DFT results

HgPbF₆ in P3̄, no. 147 | SevenNet-0 (machine-learned potential) | GH 8.02 GPa | Hill Young's modulus EH 19.12 GPa | stiffness matrix element C11 19.88 GPa | stiffness matrix element C12 0.19 GPa | stiffness matrix element C13 8.75 GPa | stiffness matrix element C33 21.38 GPa
Sb2STe2 in C2/m | r²SCAN+D3(BJ) | N(E) within ~0.2 eV of EF 0.327 states/eV per atom
MnGeSe₄ in C2/m, no. 12 | rVV10 | K0 43 GPa
Ni₈N in P4₂/mnm, no. 136 | DFT-r2SCAN | net spin moment 0.44 μB/atom
Cd₂Zr₃O₈ in C2/m, no. 12 | SevenNet-l3i5 (machine-learned potential) | mean atomic volume 14.8 Å3/atom
MoWCo₄Ni₂ in Cmmm, no. 65, (010)-plane biaxial strain: -2.4% | MACE-MPA-0 (machine-learned potential) | mean atomic volume 11.4 Å3/atom
Na₂CoNiO₄ in C2/m, no. 12 | MACE-MPA-0 (machine-learned potential) | lowest Γ-point phonon frequency excluding acoustic modes (imaginary reported as negative) 154.0 cm^-1
GdAlH₆ in R3̄m, no. 166, keeping the PrAlH₆ lattice | TASK | net spin moment 0.88 μB/atom
BaGa₂Se₂Te₂ in Cccm, no. 66 | SCAN+rVV10 | electron effective mass m* 0.32 m0
TiAu₃ in Pmmn, no. 59 | DFT-PBEsol | N(E) within ~0.2 eV of EF 0.639 states/eV per atom
TiCo₆Si₅ in Cmmm, no. 65, under 6 GPa pressure | mBEEF | net spin moment 0.50 μB/atom
Ta₃Nb₂C₅ in Immm, no. 71 | optB88-vdW | calculated band-gap energy 0.00 eV
Nb₂CoAl₃ in R3̄m, no. 166 | DFT-r2SCAN | K0 173 GPa
Sn₃GeO₈ in Immm, no. 71 | rigid-ion Morse (force field) | mean atomic volume 11.3 Å3/atom
Zn₃STe₂ in C222, no. 21, chemically ordered, C222 | DFT-PBEsol | mean atomic volume 22.4 Å3/atom
Hf₂SnSSe₅ in P3m1, no. 156, under biaxial strain of +2% in the (0001) plane, other dimensions fixed | r²SCAN+D3(BJ) | electron effective mass m* 0.48 m0
ZnS in P3m1, no. 156 | PET-OMat-S+D3(BJ) (machine-learned potential) | mean atomic volume 19.5 Å3/atom; vs lab value: ZnS (P63mc): volume 19.81 Å³/atom (diffraction)
Ge₄Sb₂S₇ in R3̄m, no. 166, uniaxial strain ∥ [11̄00]: -2% | rev-vdW-DF2 (remark: doubtful) | reciprocal of the direction-averaged inverse hole effective mass 0.203 m0
CoAuCu₃In in P3m1, no. 156 | HSEsol | N(E) within ~0.2 eV of EF 0.269 states/eV per atom | near-EF spin polarization -10.90 % | largest single-site spin moment (m_max) 2.012 μ_B
C8H6N2O2Se4 in P-1, -0.8% biaxial strain in the (100) plane | r²SCAN+D3(BJ) (remark: doubtful) | electron effective mass m* 0.68 m0
NaBaVF₆ in P312, no. 149, (0001)-plane biaxial strain: +0.5% | DFT (LDA) | largest single-site spin moment (m_max) 1.710 μ_B | E(ε) − E(0) 0.135 meV atom⁻¹ | mean in-plane stress σ∥ (positive = tensile) 0.293 GPa
AuCuSnTe₃ in P2₁/m, no. 11, keeping the AgCuSnTe₃ lattice | DFT-PBEsol | calculated band-gap energy 0.00 eV
K₂O, two-dimensional (2D) nanosheet | WC | VBM depth below vacuum 1.67 eV
Na₂ScInCl₆ in R3, no. 146, 50% unlike-species pairs, R3 ordering | DFT-r2SCAN (remark: doubtful: it includes the strain energy of another functional's geometry) | enthalpy of formation -2.00 eV/atom
KNbO3 in Pm-3m | MVS (remark: doubtful) | reciprocal of the direction-averaged inverse hole effective mass 1.453 m0
C₁₈H₄Cl₄As₄S₄ in P1̄, no. 2, uniaxially strained by +3% along [001], zero transverse strain | r²SCAN+D4 | calculated band-gap energy 0.91 eV
Cu2CdSiS4 in Pmn21, at 5 GPa | DFT-HSE06 | a-axis length 7.508 Å | lattice constant b 6.343 Å | unit-cell parameter c 6.161 Å | calculated density 4.480 g/cm³ | average nearest-neighbor distance 2.199 Å | shortest bond length from Cd to its first coordination sphere 2.500 Å; vs lab value: Cu2CdSiS4 (Pmn21): a = 7.609, b = 6.481, c = 6.249 Å (single crystal, 296 K, single-crystal XRD, on the paper's own axes); Cu2CdSiS4 (low-temperature, orthorhombic, Pmn21) at ambient pressure: density 4.2621 g/cm³ (X-ray density)
MgHgGe2P4 in I-4 | DFT-r2SCAN | stiffness matrix element C13 58.10 GPa | stiffness matrix element C33 99.59 GPa | stiffness matrix element C44 51.35 GPa | polycrystalline Poisson's ratio ν (Hill average) 0.279 | longitudinal wave speed cL in a polycrystal 5.200 km/s | speed of sound (shear waves, polycrystal) 2.877 km/s
Ba2BiTaO6 in C2/m, -3% uniaxial strain along [010] | GLLB-SC (remark: doubtful) | reciprocal of the direction-averaged inverse hole effective mass 0.481 m0
InAl₅As₃P₃ in P3m1, no. 156, uniaxial strain ∥ [112̄0]: -0.75% | GFN1-xTB (tight binding) | E(ε) − E(0) 0.279 meV atom⁻¹ | stress along the uniaxial loading direction (positive for tension) -0.559 GPa
borazine (BNH₂), under 0.5 GPa pressure | DFT (LDA) | reciprocal of the direction-averaged inverse hole effective mass 7.208 m0
C₆Cl₆ in P2₁/c, no. 14 | r²SCAN+D4+SOC (remark: doubtful) | reciprocal of the direction-averaged inverse hole effective mass 3.477 m0